Relaxed structures from a DFT study of interstitial Ti in Bi2Te3 (R-3m)

They can include metastable forms and reference structures, such as a clean host or a free molecule. Learned potentials proposed many of the starting structures, and made any amorphous part.

A periodic cell (Bi20Te30Ti, net moment 2 μB), relaxed in HSE06 with forces of up to 0.15 eV/Å left:
51
Lattice="-10.9873 3.8061 0 -2.1975 6.3435 -10.4599 -2.1975 -8.8809 -10.4599" pbc="T T T"
Bi -8.783 -0.071 -18.902
Bi -13.178 -0.027 -18.912
Te -11.012 -1.306 -17.158
Te -13.209 2.472 -17.185
Te -6.609 -1.327 -17.148
Te -8.876 2.423 -17.099
Te -13.154 -2.498 -14.288
Te -8.764 -2.462 -14.238
Te -4.378 -2.481 -14.231
Te -10.982 1.298 -14.205
Te -6.58 1.396 -14.245
Te -13.133 5.054 -14.223
Te -8.7 5.08 -14.208
Bi -13.19 7.558 -12.583
Bi -11.001 -3.785 -12.537
Bi -6.587 -3.771 -12.515
Bi -13.194 -0.01 -12.55
Bi -8.795 0.006 -12.47
Bi -4.366 0.012 -12.475
Bi -11.009 3.75 -12.429
Bi -6.529 3.854 -12.444
Te -4.404 -5.193 -10.569
Te -8.777 -5.078 -10.491
Te -10.972 -1.275 -10.479
Te -2.223 -1.285 -10.468
Te -11.015 6.353 -10.506
Te -6.581 -1.234 -10.418
Te -8.778 2.539 -10.433
Te -4.364 2.517 -10.433
Te -6.588 6.369 -10.444
Bi -2.213 -6.456 -8.465
Bi -4.357 -2.712 -8.376
Bi -8.782 -2.516 -8.396
Bi -6.54 1.217 -8.369
Bi -10.954 1.264 -8.415
Bi -4.393 5.045 -8.406
Bi -8.8 5.055 -8.398
Bi -2.217 1.259 -8.318
Te -2.146 -3.956 -6.694
Te -8.803 -0.047 -6.663
Te -11.009 3.725 -6.656
Te -6.632 3.782 -6.705
Te -2.184 3.805 -6.678
Te -4.427 0.352 -6.37
Ti -4.436 -2.389 -5.556
Te -2.219 -1.3 -3.897
Te -8.765 2.575 -3.8
Te -4.387 2.679 -3.81
Bi -6.571 1.356 -2.056
Bi -2.228 1.418 -2.032
Te -10.995 3.796 -0.042

A periodic cell (Bi20Te30Ti, charge -2, net moment 2 μB), relaxed in HSE06:
51
Lattice="-10.9873 3.8061 0 -2.1975 6.3435 -10.4599 -2.1975 -8.8809 -10.4599" pbc="T T T"
Bi -8.765 -0.135 -18.859
Bi -13.178 -0.016 -18.911
Te -11.013 -1.316 -17.15
Te -13.181 2.487 -17.172
Te -6.597 -1.364 -17.114
Te -8.832 2.537 -16.911
Te -6.546 1.048 -14.478
Te -13.149 -2.495 -14.239
Te -8.779 -2.536 -14.224
Te -4.357 -2.517 -14.194
Te -10.963 1.33 -14.203
Te -13.152 5.055 -14.235
Bi -8.72 0.026 -12.554
Bi -6.531 4.075 -12.601
Bi -13.238 7.566 -12.592
Bi -10.983 -3.789 -12.478
Bi -6.588 -3.808 -12.497
Bi -13.176 0 -12.497
Bi -4.446 0.049 -12.52
Bi -11.013 3.773 -12.418
Te -4.396 -5.192 -10.547
Te -8.757 2.544 -10.482
Te -4.418 2.525 -10.498
Te -2.204 6.311 -10.478
Te -11.018 6.362 -10.496
Te -8.775 -5.043 -10.447
Te -10.951 -1.288 -10.433
Te -6.564 -1.253 -10.426
Te -2.225 -1.277 -10.447
Te -6.584 6.46 -10.381
Bi -10.959 1.297 -8.507
Bi -2.198 -6.416 -8.43
Bi -6.536 1.22 -8.406
Bi -2.261 1.247 -8.371
Bi -8.793 5.071 -8.431
Bi -4.394 5.081 -8.424
Bi -4.452 -2.801 -8.318
Bi -8.729 -2.491 -8.335
Te -2.162 -3.94 -6.668
Te -8.818 0.019 -6.69
Te -11.007 3.745 -6.725
Te -6.627 3.784 -6.731
Te -2.198 3.806 -6.703
Te -4.436 0.237 -6.442
Ti -4.392 -2.522 -5.247
Te -2.151 -1.263 -4.014
Te -6.621 -1.137 -3.799
Te -8.787 2.588 -3.756
Te -4.382 2.637 -3.808
Bi -2.216 1.404 -2.063
Bi -6.583 1.338 -2.038

A periodic cell (Bi20Te30Ti, charge -4), relaxed in HSE06:
51
Lattice="-10.9873 3.8061 0 -2.1975 6.3435 -10.4599 -2.1975 -8.8809 -10.4599" pbc="T T T"
Bi -13.239 -0.079 -18.867
Bi -8.793 0.129 -18.922
Te -13.26 2.554 -17.312
Te -10.995 -1.275 -17.166
Te -6.603 -1.212 -17.226
Te -13.21 -2.593 -14.388
Te -8.84 -2.505 -14.403
Te -4.499 -2.471 -14.447
Te -11.078 1.419 -14.433
Te -6.668 1.392 -14.362
Te -13.094 5.114 -14.259
Te -8.829 5.109 -14.232
Bi -13.237 0.042 -12.786
Bi -8.845 0.004 -12.687
Bi -4.453 0.024 -12.692
Bi -6.684 -3.717 -12.6
Bi -11.032 -3.735 -12.535
Bi -10.921 3.776 -12.512
Bi -13.095 7.501 -12.502
Bi -6.643 3.736 -12.379
Te -2.313 -1.402 -10.806
Te -6.768 -1.176 -10.775
Te -11.074 -1.24 -10.696
Te -4.434 -4.932 -10.564
Te -4.461 2.55 -10.619
Te -8.82 -5.064 -10.526
Te -13.166 -5.047 -10.491
Te -8.785 2.489 -10.493
Te -11.009 6.226 -10.359
Te -6.536 6.303 -10.402
Bi -2.231 -6.34 -8.611
Bi -8.807 -2.474 -8.511
Bi -4.216 -1.906 -8.444
Bi -6.067 0.726 -8.371
Bi -11.303 1.392 -8.428
Bi -2.485 0.807 -8.266
Bi -8.742 4.982 -8.3
Bi -4.398 5.005 -8.314
Te -8.725 -0.025 -6.89
Te -6.632 -3.716 -6.837
Te -6.535 3.707 -6.7
Te -2.189 3.735 -6.668
Te -2.022 -4.03 -6.502
Ti -2.055 -1.259 -6.472
Te -10.626 3.698 -6.169
Te -4.348 0.234 -5.859
Te -8.662 2.448 -3.701
Te -4.417 2.603 -3.683
Te -2.121 -1.247 -3.649
Bi -6.629 1.185 -1.921
Bi -2.207 1.469 -1.929

A periodic cell (Bi20Te30Ti, charge -3, net moment 1 μB), relaxed in HSE06:
51
Lattice="-10.9873 3.8061 0 -2.1975 6.3435 -10.4599 -2.1975 -8.8809 -10.4599" pbc="T T T"
Bi -13.23 -0.077 -18.867
Bi -8.785 0.135 -18.924
Te -13.265 2.545 -17.309
Te -10.987 -1.256 -17.167
Te -6.611 -1.223 -17.234
Te -4.487 -2.477 -14.451
Te -13.21 -2.553 -14.374
Te -8.84 -2.492 -14.412
Te -11.068 1.42 -14.414
Te -6.654 1.392 -14.351
Te -13.097 5.095 -14.279
Te -8.78 5.099 -14.211
Bi -13.238 0.057 -12.759
Bi -8.844 0.008 -12.681
Bi -4.45 0.002 -12.698
Bi -11.024 -3.736 -12.559
Bi -6.692 -3.71 -12.614
Bi -10.924 3.769 -12.498
Bi -13.09 7.461 -12.516
Bi -6.64 3.725 -12.359
Te -2.302 -1.388 -10.753
Te -6.754 -1.203 -10.769
Te -11.07 -1.238 -10.671
Te -4.431 -4.931 -10.564
Te -4.416 2.499 -10.553
Te -8.821 -5.046 -10.535
Te -8.792 2.48 -10.478
Te -11.002 6.238 -10.37
Te -6.557 6.309 -10.404
Bi -2.242 -6.413 -8.655
Bi -8.82 -2.489 -8.52
Bi -4.28 -1.927 -8.433
Bi -6.13 0.72 -8.379
Bi -11.223 1.345 -8.393
Bi -2.378 0.809 -8.35
Bi -8.727 5.008 -8.306
Bi -4.407 4.986 -8.319
Te -6.614 -3.686 -6.843
Te -8.735 -0.033 -6.838
Te -6.556 3.715 -6.693
Te -2.192 3.713 -6.696
Te -2.04 -4.026 -6.573
Ti -2.1 -1.271 -6.409
Te -10.733 3.819 -6.159
Te -4.328 0.301 -5.896
Te -8.69 2.46 -3.738
Te -4.41 2.602 -3.704
Te -2.14 -1.257 -3.612
Bi -6.61 1.206 -1.947
Bi -2.209 1.486 -1.927
Te -10.977 3.821 -0.042

A periodic cell (Bi20Te30Ti, charge -1, net moment 1 μB), relaxed in HSE06:
51
Lattice="-10.9873 3.8061 0 -2.1975 6.3435 -10.4599 -2.1975 -8.8809 -10.4599" pbc="T T T"
Bi -13.158 -0.027 -18.924
Bi -8.772 -0.035 -18.89
Te -10.983 -1.295 -17.178
Te -6.615 -1.329 -17.163
Te -13.212 2.475 -17.187
Te -8.876 2.539 -16.96
Te -13.147 -2.519 -14.275
Te -6.573 1.359 -14.262
Te -8.721 5.059 -14.263
Te -8.758 -2.485 -14.235
Te -4.389 -2.506 -14.223
Te -10.989 1.305 -14.215
Te -13.14 5.058 -14.221
Bi -13.184 7.559 -12.561
Bi -10.981 -3.781 -12.525
Bi -6.588 -3.774 -12.494
Bi -13.21 -0.016 -12.536
Bi -8.771 0.038 -12.499
Bi -4.397 0.04 -12.499
Bi -11.016 3.729 -12.439
Bi -6.534 3.963 -12.426
Te -4.408 -5.213 -10.58
Te -8.769 -5.087 -10.48
Te -10.962 -1.284 -10.475
Te -2.232 -1.308 -10.482
Te -4.381 2.51 -10.453
Te -11.02 6.348 -10.5
Te -6.586 -1.235 -10.425
Te -8.772 2.537 -10.447
Te -6.578 6.396 -10.425
Bi -2.214 -6.448 -8.46
Bi -8.759 -2.55 -8.399
Bi -6.55 1.201 -8.375
Bi -10.975 1.256 -8.432
Bi -8.785 5.052 -8.399
Bi -4.397 5.05 -8.414
Bi -4.399 -2.735 -8.344
Bi -2.224 1.26 -8.333
Te -2.167 -3.941 -6.667
Te -8.813 -0.05 -6.69
Te -11.008 3.726 -6.676
Te -6.63 3.784 -6.705
Te -2.178 3.795 -6.698
Te -4.43 0.363 -6.377
Ti -4.429 -2.34 -5.528
Te -2.191 -1.309 -3.927
Te -8.754 2.556 -3.779
Te -4.391 2.645 -3.793
Bi -6.556 1.319 -2.077
Bi -2.23 1.38 -2.043
Te -10.99 3.793 -0.028

A periodic cell (Bi20Te30Ti, net moment 4 μB), relaxed in HSE06:
51
Lattice="-10.9873 3.8061 0 -2.1975 6.3435 -10.4599 -2.1975 -8.8809 -10.4599" pbc="T T T"
Bi -8.769 -0.093 -18.868
Bi -13.172 -0.02 -18.893
Te -13.21 2.502 -17.176
Te -11.003 -1.308 -17.137
Te -6.615 -1.325 -17.117
Te -8.813 2.528 -17.073
Te -13.161 -2.5 -14.252
Te -8.796 -2.497 -14.261
Te -6.571 1.223 -14.29
Te -10.989 1.336 -14.265
Te -4.382 -2.48 -14.25
Te -13.148 5.092 -14.236
Te -8.759 5.137 -14.202
Bi -6.602 -3.774 -12.555
Bi -13.206 0.012 -12.557
Bi -10.992 -3.784 -12.496
Bi -8.819 0.015 -12.536
Bi -4.392 0.036 -12.497
Bi -11.009 3.769 -12.487
Bi -6.555 3.897 -12.453
Bi -13.164 7.562 -12.534
Te -8.772 -5.07 -10.474
Te -4.415 -5.103 -10.507
Te -10.984 -1.268 -10.461
Te -6.609 -1.248 -10.485
Te -13.186 2.538 -10.482
Te -10.986 6.345 -10.468
Te -2.207 6.339 -10.456
Te -8.782 2.536 -10.444
Te -4.371 2.518 -10.437
Te -6.567 6.367 -10.423
Bi -2.239 -6.44 -8.456
Bi -4.421 -2.634 -8.466
Bi -8.806 -2.486 -8.401
Bi -6.584 1.229 -8.422
Bi -10.958 1.304 -8.431
Bi -2.165 1.255 -8.382
Bi -4.381 5.041 -8.369
Bi -8.767 5.062 -8.374
Te -2.216 -3.876 -6.724
Te -8.818 -0.02 -6.687
Te -10.981 3.738 -6.658
Te -6.602 3.752 -6.678
Te -2.181 3.77 -6.667
Te -4.408 0.086 -6.609
Ti -4.394 -2.526 -5.26
Te -2.175 -1.258 -3.857
Te -8.758 2.572 -3.752
Te -4.366 2.596 -3.811
Bi -2.213 1.366 -2.055
Bi -6.544 1.36 -2.017

A periodic cell (Bi20Te30Ti, charge +4), relaxed in DD-RSH-CAM:
51
Lattice="-10.9873 3.8061 0 -2.1975 6.3435 -10.4599 -2.1975 -8.8809 -10.4599" pbc="T T T"
Bi -13.178 -0.031 -18.868
Bi -8.776 -0.065 -18.805
Te -13.225 2.497 -17.158
Te -6.628 -1.353 -17.082
Te -11.011 -1.307 -17.077
Te -13.192 -2.522 -14.321
Te -8.824 -2.489 -14.316
Te -4.397 -2.458 -14.326
Te -11.024 1.275 -14.345
Te -13.132 5.085 -14.29
Te -6.603 1.439 -14.202
Te -8.633 5.036 -14.242
Bi -6.615 -3.748 -12.607
Bi -13.268 -0.005 -12.635
Bi -8.944 -0.039 -12.555
Bi -11.003 3.706 -12.593
Bi -11.024 -3.789 -12.526
Bi -4.329 0.002 -12.505
Bi -13.081 7.483 -12.478
Bi -6.55 3.822 -12.177
Te -4.434 -5.153 -10.546
Te -8.782 -5.087 -10.507
Te -11.02 -1.26 -10.458
Te -6.643 -1.25 -10.543
Te -13.174 2.545 -10.548
Te -10.975 6.312 -10.477
Te -8.823 2.501 -10.389
Te -4.37 2.484 -10.393
Te -2.238 6.34 -10.433
Te -6.576 6.401 -10.39
Bi -4.463 -2.617 -8.752
Bi -2.28 -6.543 -8.488
Bi -8.903 -2.436 -8.438
Bi -6.689 1.245 -8.432
Bi -2.059 1.287 -8.373
Bi -11.017 1.329 -8.329
Bi -4.4 5.004 -8.334
Bi -8.723 5.056 -8.298
Te -6.56 -3.761 -6.672
Te -2.393 -3.788 -6.703
Te -4.404 -0.177 -6.728
Te -8.867 -0.033 -6.637
Te -6.614 3.701 -6.611
Te -2.192 3.742 -6.623
Te -10.971 3.773 -6.591
Ti -4.41 -2.5 -5.214
Te -4.388 2.598 -3.857
Te -2.234 -1.34 -3.818
Te -8.776 2.557 -3.769
Bi -2.242 1.303 -2.144
Bi -6.532 1.461 -1.982

A periodic cell (Bi20Te30Ti, charge +4), relaxed in DD-RSH-CAM with forces of up to 0.13 eV/Å left:
51
Lattice="-10.9873 3.8061 0 -2.1975 6.3435 -10.4599 -2.1975 -8.8809 -10.4599" pbc="T T T"
Bi -13.167 -0.031 -18.865
Bi -8.772 -0.047 -18.801
Te -13.219 2.5 -17.156
Te -6.615 -1.351 -17.087
Te -10.993 -1.308 -17.069
Te -11.031 1.276 -14.357
Te -13.208 -2.52 -14.331
Te -8.839 -2.491 -14.322
Te -4.397 -2.463 -14.332
Te -13.145 5.078 -14.299
Te -6.615 1.391 -14.162
Te -8.695 5.043 -14.218
Bi -6.621 -3.737 -12.612
Bi -13.263 -0.002 -12.635
Bi -8.95 -0.033 -12.557
Bi -11.012 3.712 -12.601
Bi -11.035 -3.792 -12.531
Bi -4.331 0.002 -12.503
Bi -13.087 7.481 -12.487
Bi -6.571 3.828 -12.216
Te -4.438 -5.149 -10.556
Te -8.783 -5.085 -10.508
Te -11.023 -1.262 -10.463
Te -6.639 -1.253 -10.54
Te -13.172 2.544 -10.541
Te -10.975 6.315 -10.474
Te -8.823 2.505 -10.397
Te -4.376 2.49 -10.398
Te -2.232 6.336 -10.431
Te -6.573 6.397 -10.378
Bi -4.445 -2.615 -8.713
Bi -2.262 -6.528 -8.49
Bi -8.901 -2.43 -8.433
Bi -6.688 1.242 -8.432
Bi -2.056 1.279 -8.373
Bi -11 1.329 -8.326
Bi -4.39 4.993 -8.329
Bi -8.732 5.053 -8.298
Te -4.394 -0.134 -6.772
Te -6.611 -3.759 -6.696
Te -2.324 -3.795 -6.719
Te -8.855 -0.026 -6.625
Te -6.612 3.708 -6.607
Te -2.175 3.74 -6.615
Te -10.967 3.774 -6.576
Ti -4.409 -2.512 -5.221
Te -4.398 2.597 -3.851
Te -2.195 -1.335 -3.783
Te -8.779 2.553 -3.774
Bi -2.243 1.281 -2.148
Bi -6.55 1.437 -1.982

A periodic cell (Bi20Te30Ti, charge +3, net moment 1 μB), relaxed in DD-RSH-CAM:
51
Lattice="-10.9873 3.8061 0 -2.1975 6.3435 -10.4599 -2.1975 -8.8809 -10.4599" pbc="T T T"
Bi -13.178 -0.037 -18.871
Bi -8.779 -0.051 -18.814
Te -13.233 2.493 -17.158
Te -11.009 -1.304 -17.078
Te -6.625 -1.35 -17.09
Te -13.188 -2.525 -14.316
Te -8.818 -2.487 -14.312
Te -4.394 -2.458 -14.309
Te -11.02 1.289 -14.345
Te -13.145 5.083 -14.293
Te -6.608 1.393 -14.169
Te -8.682 5.065 -14.188
Bi -6.614 -3.76 -12.601
Bi -13.256 -0.009 -12.625
Bi -8.933 -0.032 -12.551
Bi -11.006 3.726 -12.597
Bi -11.019 -3.789 -12.523
Bi -4.331 0.006 -12.481
Bi -13.096 7.501 -12.499
Bi -6.573 3.836 -12.222
Te -4.429 -5.146 -10.551
Te -8.783 -5.081 -10.49
Te -11.025 -1.265 -10.462
Te -6.649 -1.245 -10.541
Te -13.17 2.538 -10.534
Te -10.974 6.32 -10.474
Te -8.829 2.514 -10.403
Te -4.363 2.491 -10.393
Te -2.229 6.329 -10.445
Te -6.582 6.391 -10.382
Bi -4.443 -2.601 -8.713
Bi -2.275 -6.516 -8.491
Bi -6.682 1.242 -8.453
Bi -8.9 -2.45 -8.429
Bi -2.077 1.279 -8.384
Bi -11 1.323 -8.335
Bi -4.398 5.006 -8.335
Bi -8.743 5.059 -8.307
Te -4.402 -0.142 -6.767
Te -6.607 -3.779 -6.69
Te -2.331 -3.815 -6.74
Te -8.855 -0.03 -6.64
Te -6.618 3.707 -6.623
Te -2.193 3.736 -6.624
Te -10.981 3.763 -6.588
Ti -4.411 -2.537 -5.236
Te -2.206 -1.317 -3.788
Te -8.765 2.559 -3.772
Te -4.388 2.594 -3.846
Bi -2.236 1.29 -2.13
Bi -6.539 1.423 -1.981

A periodic cell (Bi20Te30Ti, charge +2, net moment 2 μB), relaxed in DD-RSH-CAM:
51
Lattice="-10.9873 3.8061 0 -2.1975 6.3435 -10.4599 -2.1975 -8.8809 -10.4599" pbc="T T T"
Bi -13.165 -0.026 -18.873
Bi -8.774 -0.04 -18.833
Te -10.997 -1.299 -17.086
Te -6.615 -1.327 -17.087
Te -13.221 2.501 -17.149
Te -13.168 -2.506 -14.301
Te -8.803 -2.476 -14.299
Te -4.382 -2.457 -14.298
Te -10.998 1.315 -14.325
Te -13.135 5.105 -14.284
Te -8.71 5.1 -14.166
Te -6.585 1.349 -14.139
Bi -6.603 -3.758 -12.587
Bi -13.223 0.011 -12.6
Bi -10.991 3.762 -12.566
Bi -11 -3.779 -12.513
Bi -8.898 -0.01 -12.536
Bi -4.326 0.016 -12.488
Bi -13.098 7.541 -12.503
Bi -6.555 3.836 -12.264
Te -8.774 -5.066 -10.477
Te -4.413 -5.121 -10.535
Te -11.017 -1.258 -10.462
Te -6.634 -1.236 -10.53
Te -13.152 2.54 -10.51
Te -10.951 6.335 -10.465
Te -8.816 2.536 -10.416
Te -4.347 2.506 -10.397
Te -2.208 6.336 -10.45
Te -6.569 6.391 -10.391
Bi -4.425 -2.566 -8.663
Bi -2.252 -6.473 -8.463
Bi -8.871 -2.464 -8.423
Bi -10.977 1.315 -8.36
Bi -6.654 1.254 -8.438
Bi -2.083 1.279 -8.391
Bi -4.379 5.028 -8.339
Bi -8.745 5.065 -8.327
Te -2.27 -3.83 -6.761
Te -4.396 -0.08 -6.786
Te -6.62 -3.79 -6.707
Te -8.833 -0.028 -6.641
Te -6.6 3.728 -6.626
Te -2.179 3.747 -6.627
Te -10.971 3.761 -6.6
Ti -4.392 -2.538 -5.234
Te -2.164 -1.284 -3.759
Te -8.748 2.575 -3.777
Te -4.365 2.597 -3.839
Bi -2.207 1.309 -2.094
Bi -6.531 1.401 -2.004

A periodic cell (Bi20Te30Ti, charge +1, net moment 3 μB), relaxed in DD-RSH-CAM:
51
Lattice="-10.9873 3.8061 0 -2.1975 6.3435 -10.4599 -2.1975 -8.8809 -10.4599" pbc="T T T"
Bi -13.165 -0.029 -18.871
Bi -8.762 -0.033 -18.858
Te -13.22 2.497 -17.15
Te -10.984 -1.287 -17.097
Te -6.611 -1.326 -17.11
Te -8.854 2.516 -17.028
Te -13.182 -2.519 -14.287
Te -8.792 -2.482 -14.292
Te -4.379 -2.47 -14.28
Te -11.006 1.331 -14.31
Te -13.141 5.108 -14.269
Te -6.571 1.296 -14.191
Te -8.749 5.116 -14.205
Bi -6.598 -3.767 -12.565
Bi -13.215 0.001 -12.579
Bi -10.999 -3.777 -12.514
Bi -8.868 -0.004 -12.539
Bi -4.341 0.028 -12.485
Bi -11.014 3.77 -12.527
Bi -13.146 7.574 -12.52
Bi -6.56 3.867 -12.391
Te -8.78 -5.071 -10.469
Te -4.412 -5.107 -10.524
Te -10.99 -1.268 -10.459
Te -6.622 -1.237 -10.505
Te -13.17 2.531 -10.492
Te -10.978 6.344 -10.468
Te -2.2 6.34 -10.457
Te -8.799 2.546 -10.435
Te -4.359 2.508 -10.421
Te -6.569 6.376 -10.402
Bi -2.237 -6.443 -8.454
Bi -4.42 -2.596 -8.537
Bi -8.823 -2.499 -8.406
Bi -6.639 1.244 -8.442
Bi -10.956 1.307 -8.4
Bi -2.113 1.274 -8.388
Bi -4.384 5.036 -8.36
Bi -8.754 5.076 -8.347
Te -2.23 -3.844 -6.721
Te -8.827 -0.031 -6.659
Te -4.411 -0.024 -6.734
Te -10.963 3.746 -6.616
Te -6.603 3.741 -6.644
Te -2.189 3.752 -6.635
Ti -4.392 -2.536 -5.235
Te -2.128 -1.248 -3.899
Te -8.748 2.578 -3.776
Te -4.369 2.595 -3.815
Bi -2.219 1.301 -2.068
Bi -6.546 1.371 -2.011

A periodic cell (Bi20Te30Ti, net moment 2 μB), relaxed in DD-RSH-CAM with forces of up to 0.13 eV/Å left:
51
Lattice="-10.9873 3.8061 0 -2.1975 6.3435 -10.4599 -2.1975 -8.8809 -10.4599" pbc="T T T"
Bi -8.786 -0.074 -18.889
Bi -13.182 -0.025 -18.896
Te -13.217 2.47 -17.156
Te -11.016 -1.308 -17.126
Te -6.614 -1.326 -17.116
Te -8.894 2.409 -17.086
Te -13.153 -2.501 -14.328
Te -8.761 -2.457 -14.265
Te -4.375 -2.477 -14.256
Te -6.573 1.37 -14.254
Te -13.133 5.056 -14.25
Te -10.98 1.304 -14.23
Te -8.724 5.119 -14.203
Bi -11.002 -3.786 -12.555
Bi -13.194 -0.019 -12.566
Bi -13.183 7.555 -12.589
Bi -6.584 -3.784 -12.538
Bi -8.8 0.003 -12.474
Bi -4.359 0.007 -12.474
Bi -6.528 3.85 -12.453
Bi -11.014 3.753 -12.434
Te -4.401 -5.171 -10.554
Te -8.78 -5.062 -10.485
Te -10.978 -1.281 -10.479
Te -2.226 -1.304 -10.462
Te -11.007 6.352 -10.5
Te -6.586 -1.248 -10.422
Te -8.779 2.546 -10.436
Te -4.366 2.523 -10.433
Te -6.582 6.368 -10.441
Bi -2.219 -6.452 -8.456
Bi -4.368 -2.706 -8.412
Bi -8.794 -2.512 -8.383
Bi -6.547 1.224 -8.375
Bi -10.955 1.261 -8.409
Bi -4.39 5.046 -8.395
Bi -8.798 5.055 -8.382
Bi -2.207 1.257 -8.318
Te -2.141 -3.954 -6.682
Te -6.632 3.771 -6.677
Te -2.186 3.8 -6.651
Te -8.805 -0.043 -6.635
Te -11.013 3.717 -6.625
Te -4.422 0.359 -6.384
Ti -4.428 -2.398 -5.52
Te -2.18 -1.293 -3.917
Te -4.387 2.663 -3.856
Te -8.759 2.573 -3.826
Bi -6.561 1.373 -2.049
Bi -2.225 1.425 -2.044
Te -0.008 -0.005 -0.039

A periodic cell (Bi20Te30Ti, charge -2), relaxed in DD-RSH-CAM:
51
Lattice="-10.9873 3.8061 0 -2.1975 6.3435 -10.4599 -2.1975 -8.8809 -10.4599" pbc="T T T"
Te -4.404 -2.53 -20.906
Bi -13.175 -0.026 -18.875
Bi -8.753 -0.018 -18.855
Te -10.981 -1.296 -17.098
Te -6.611 -1.284 -17.051
Te -13.225 2.509 -17.138
Te -8.855 2.564 -16.853
Te -13.181 -2.508 -14.291
Te -8.798 -2.488 -14.315
Te -4.402 -2.468 -14.304
Te -6.564 1.207 -14.329
Te -11.01 1.372 -14.322
Te -13.155 5.121 -14.263
Bi -6.603 -3.812 -12.6
Bi -13.201 -0.006 -12.572
Bi -10.991 -3.778 -12.512
Bi -8.792 0.023 -12.537
Bi -4.406 0.055 -12.511
Bi -11.007 3.769 -12.502
Bi -6.504 4.047 -12.48
Bi -13.17 7.607 -12.539
Te -4.434 -5.193 -10.587
Te -8.774 -5.079 -10.479
Te -10.976 -1.276 -10.479
Te -6.607 -1.268 -10.491
Te -8.748 2.567 -10.478
Te -2.233 -1.301 -10.445
Te -4.372 2.538 -10.432
Te -10.994 6.352 -10.447
Te -6.547 6.457 -10.347
Bi -4.479 -2.787 -8.45
Bi -2.265 -6.383 -8.42
Bi -8.801 -2.529 -8.39
Bi -6.57 1.213 -8.409
Bi -2.191 1.245 -8.383
Bi -10.959 1.305 -8.419
Bi -8.768 5.081 -8.357
Bi -4.378 5.08 -8.327
Te -8.81 -0.045 -6.658
Te -2.162 -3.887 -6.595
Te -4.417 0.078 -6.58
Te -10.956 3.703 -6.603
Te -6.58 3.74 -6.623
Te -2.182 3.76 -6.611
Ti -4.394 -2.534 -5.243
Te -2.133 -1.296 -4.079
Te -6.622 -1.187 -3.871
Te -4.37 2.554 -3.878
Te -8.743 2.569 -3.788
Bi -2.226 1.29 -2.074
Bi -6.52 1.311 -2.047

A periodic cell (Bi20Te30Ti, charge -4), relaxed in DD-RSH-CAM:
51
Lattice="-10.9873 3.8061 0 -2.1975 6.3435 -10.4599 -2.1975 -8.8809 -10.4599" pbc="T T T"
Bi -13.234 -0.078 -18.859
Bi -8.783 0.133 -18.913
Te -13.265 2.556 -17.291
Te -6.602 -1.217 -17.19
Te -10.986 -1.264 -17.132
Te -4.498 -2.472 -14.484
Te -11.065 1.417 -14.47
Te -13.206 -2.595 -14.414
Te -8.846 -2.511 -14.433
Te -6.672 1.398 -14.389
Te -13.093 5.116 -14.296
Te -8.812 5.107 -14.246
Bi -13.238 0.041 -12.8
Bi -8.855 0.004 -12.703
Bi -4.447 0.026 -12.704
Bi -6.676 -3.715 -12.618
Bi -11.025 -3.739 -12.545
Bi -10.937 3.768 -12.521
Bi -13.08 7.499 -12.504
Bi -6.639 3.733 -12.389
Te -2.31 -1.401 -10.804
Te -6.759 -1.185 -10.772
Te -11.075 -1.234 -10.684
Te -4.429 -4.906 -10.558
Te -4.448 2.53 -10.605
Te -8.82 -5.056 -10.517
Te -8.79 2.477 -10.479
Te -6.536 6.307 -10.392
Te -10.997 6.215 -10.348
Bi -2.242 -6.325 -8.603
Bi -8.816 -2.466 -8.515
Bi -4.241 -1.93 -8.439
Bi -6.109 0.761 -8.378
Bi -11.287 1.378 -8.434
Bi -2.458 0.823 -8.279
Bi -8.739 4.994 -8.291
Bi -4.391 5 -8.302
Te -8.759 -0.013 -6.858
Te -6.623 -3.699 -6.817
Te -6.534 3.68 -6.672
Te -2.185 3.711 -6.644
Te -2.057 -4.023 -6.458
Ti -2.063 -1.267 -6.467
Te -10.649 3.716 -6.153
Te -4.355 0.22 -5.86
Te -2.124 -1.241 -3.651
Te -8.658 2.458 -3.728
Te -4.407 2.588 -3.706
Bi -6.616 1.191 -1.935
Bi -2.197 1.467 -1.927
Te -10.971 3.817 -0.027

A periodic cell (Bi20Te30Ti, charge -3, net moment 1 μB), relaxed in DD-RSH-CAM:
51
Lattice="-10.9873 3.8061 0 -2.1975 6.3435 -10.4599 -2.1975 -8.8809 -10.4599" pbc="T T T"
Bi -13.225 -0.074 -18.858
Bi -8.778 0.137 -18.917
Te -13.266 2.549 -17.283
Te -6.614 -1.231 -17.201
Te -10.977 -1.251 -17.135
Te -4.483 -2.476 -14.483
Te -13.204 -2.562 -14.404
Te -8.842 -2.497 -14.442
Te -11.059 1.422 -14.446
Te -6.659 1.397 -14.384
Te -13.099 5.1 -14.317
Te -8.777 5.106 -14.227
Bi -13.239 0.051 -12.774
Bi -8.851 0.009 -12.698
Bi -4.447 0.008 -12.711
Bi -11.019 -3.742 -12.568
Bi -6.682 -3.709 -12.632
Bi -10.938 3.769 -12.508
Bi -13.077 7.459 -12.518
Bi -6.644 3.722 -12.372
Te -2.3 -1.394 -10.762
Te -6.74 -1.21 -10.761
Te -11.069 -1.235 -10.661
Te -4.425 -4.909 -10.556
Te -4.412 2.492 -10.554
Te -8.82 -5.042 -10.526
Te -8.795 2.466 -10.466
Te -10.995 6.228 -10.354
Te -6.55 6.31 -10.398
Bi -2.25 -6.403 -8.645
Bi -8.821 -2.481 -8.521
Bi -4.292 -1.946 -8.433
Bi -6.167 0.765 -8.38
Bi -2.38 0.834 -8.353
Bi -11.221 1.347 -8.401
Bi -8.725 5.013 -8.299
Bi -4.398 4.985 -8.308
Te -6.605 -3.675 -6.825
Te -8.76 -0.028 -6.811
Te -6.551 3.691 -6.666
Te -2.189 3.697 -6.665
Te -2.076 -4.031 -6.547
Ti -2.097 -1.276 -6.395
Te -10.732 3.823 -6.152
Te -4.345 0.275 -5.889
Te -8.684 2.466 -3.763
Te -4.404 2.587 -3.725
Te -2.144 -1.248 -3.598
Bi -6.6 1.212 -1.951
Bi -2.199 1.489 -1.929
Te -10.979 3.806 -0.038
